DFT results

Formula  Symmetry  Case  experiment  Functional  Remark  Volume [Å³/atom]
MgVGe  P4/nmm  at 4 GPa  -  PET-MAD-S 1.6 (machine-learned potential)  -  16.2
Ruddlesden-Popper Sr$_{2}$MnO$_{4}$  -  -  volume 12.80 Å³/atom (diffraction)  r2SCAN meta-GGA  not the ground state  12.8
Te$_{2}$Se  R3m  -2.4% biaxial strain in the (0001) plane  -  r2SCAN+rVV10  -  30.1
HfV$_{5}$  Cmmm  -  -  DFT (PBEsol)  -  14.3
TiRh$_{2}$In  P4/mmm  -  -  DFT-LDA  -  15.0
CuF$_{3}$  P6$_{3}$22  -  -  r2SCAN+D3(BJ)+SOC  -  10.5
AgCd$_{2}$InS$_{4}$  I$\bar{4}$2m  -  -  r2SCAN+rVV10  -  24.6
HfZrSe$_{2}$Te$_{2}$  P$\bar{3}$m1  -  -  HSE06+D3(BJ)  -  25.8
CsTlSnF$_{6}$  P312  -  -  PET-MAD-S 1.6 (machine-learned potential)  -  23.4
Cd$_{2}$MgSe$_{2}$Te  P3m1  -  -  r2SCAN meta-GGA  -  30.3
RuWO$_{4}$  I4$_{1}$md  -  -  HSE06 hybrid DFT  -  10.8
Zr$_{4}$Si$_{2}$CN  P$\bar{3}$m1  -0.75% biaxial strain in the (0001) plane  -  r2SCAN meta-GGA  -  15.7
Ti3AgN2  P63/mmc  -  -  MACE-MPA-0 (machine-learned potential)  -  12.4
ScIrNiIn  F$\bar{4}$3m  -  -  MACE-MPA-0 (machine-learned potential)  -  16.4
Ag$_{4}$Pb$_{2}$S$_{2}$Te$_{3}$Se  P1  -  -  r2SCAN meta-GGA  -  30.4
SrCaSc2Sb2O2  Pmm2  -  -  r2SCAN+rVV10  -  24.2